{"compound": "ScLiK2Br6", "space_group": "I4/m, no. 87", "method": "PBEsol", "theoretical smallest direct gap [eV]": 3.142}
{"compound": "β-PbO", "space_group": "Pbcm, no. 57", "system": "under uniaxial strain of +2% in the [010] direction, other dimensions fixed", "method": "HSE06", "theoretical smallest direct gap [eV]": 3.291, "optical transition energy (median) [eV]": 6.206, "expt.": "unstrained PbO (P4/nmm): smallest direct gap 2.84 eV (300 K, optical absorption)"}
{"compound": "AgLaSrSTe2", "space_group": "Cmcm, no. 63", "method": "HSE06", "theoretical smallest direct gap [eV]": 1.986}
{"compound": "C13H16Ru", "space_group": "P-1", "system": "at 6 GPa", "method": "HSE06+D3(BJ)", "remark": "doubtful: the cell isn't fully relaxed", "theoretical smallest direct gap [eV]": 4.359}
{"compound": "Al2NAs", "space_group": "Pmma, no. 51", "system": "constrained to the Al2NP lattice", "method": "r2SCAN", "theoretical smallest direct gap [eV]": 0.444}
{"compound": "ordered CsBa0.5Sr0.5TeF", "space_group": "P4mm, no. 99", "system": "P = 3 GPa", "method": "mTASK", "theoretical smallest direct gap [eV]": 2.876}
{"compound": "R-Nb2O5", "space_group": "C2/m, no. 12", "system": "+0.75% equibiaxial strain in (100)", "method": "r2SCAN+rVV10", "theoretical smallest direct gap [eV]": 3.398, "expt.": "unstrained Nb2O5 (orthorhombic T-phase, Pbam): band gap 3.42 eV (powder, UV-vis spectroscopy)"}
{"compound": "ZrPb2O2Se2", "space_group": "I4/mmm, no. 139", "method": "mBJ", "theoretical smallest direct gap [eV]": 2.188}
{"compound": "AgVO3", "space_group": "C2/m", "system": "on the lattice of AgTaO3", "method": "HSE06", "theoretical smallest direct gap [eV]": 2.908, "optical transition energy (median) [eV]": 6.501}
{"compound": "anatase TiO2", "space_group": "I41/amd", "system": "+1% biaxial strain in the (001) plane", "method": "WC", "theoretical smallest direct gap [eV]": 2.371, "expt.": "unstrained TiO2 (anatase, I41/amd): smallest direct gap 3.5 eV"}
{"compound": "CuAuO", "space_group": "P21/m, no. 11", "method": "HSE06", "theoretical smallest direct gap [eV]": 1.370}
{"compound": "CuKRb2Cs2As2", "space_group": "R-3m, no. 166", "method": "HSE06", "theoretical smallest direct gap [eV]": 1.363, "hole effective mass (harmonic mean over directions) [mₑ]": 1.544}
{"compound": "BaLi2AsP", "space_group": "I4mm, no. 107", "method": "SCAN", "theoretical smallest direct gap [eV]": 0.753}
{"compound": "PtS2", "space_group": "R-3m, no. 166", "method": "DD-r2SCANH", "theoretical smallest direct gap [eV]": 2.198}
{"compound": "6H-ZnS", "space_group": "P63mc", "system": "-1% biaxial strain in the (10-10) plane", "method": "HSE06", "theoretical smallest direct gap [eV]": 3.365, "E_strained − E_unstrained [meV atom⁻¹]": 2.024, "mean in-plane normal stress in the tension-positive convention [GPa]": -1.373, "expt.": "unstrained ZnS (6H, P63mc): band gap 3.84 eV"}
{"compound": "double perovskite La2MgGeO6", "system": "-3% equibiaxial strain in (0001)", "method": "mBJ", "theoretical smallest direct gap [eV]": 4.587}
{"compound": "C7BrF4N", "space_group": "Pna21, no. 33", "system": "P = 4 GPa", "method": "LDA", "theoretical smallest direct gap [eV]": 2.842}
{"compound": "CF5NS2", "space_group": "P-1, no. 2", "method": "PBEsol+D3(BJ)", "theoretical smallest direct gap [eV]": 3.456}
{"compound": "SnPbSrO4", "space_group": "Cmcm, no. 63", "system": "constrained to the SrCaSnO4 lattice", "method": "HSE06", "theoretical smallest direct gap [eV]": 4.151}
{"compound": "ordered HfSn0.5Ge0.5O4", "space_group": "Cmmm, no. 65", "system": "constrained to the Hf2TiGeO8 lattice", "method": "HSE06", "theoretical smallest direct gap [eV]": 4.013}
{"compound": "SnBePSb", "space_group": "Cc, no. 9", "method": "r2SCAN", "theoretical smallest direct gap [eV]": 0.537}
{"compound": "VNb3Se10", "space_group": "Pm, no. 6", "method": "HSE06+D3(BJ)", "theoretical smallest direct gap [eV]": 0.357}
{"compound": "SnInBiTe4", "system": "sheet", "method": "vdW-DF-cx", "theoretical smallest direct gap [eV]": 0.654}
{"compound": "PtTiO4", "space_group": "C2/m, no. 12", "method": "rev-vdW-DF2", "theoretical smallest direct gap [eV]": 1.664}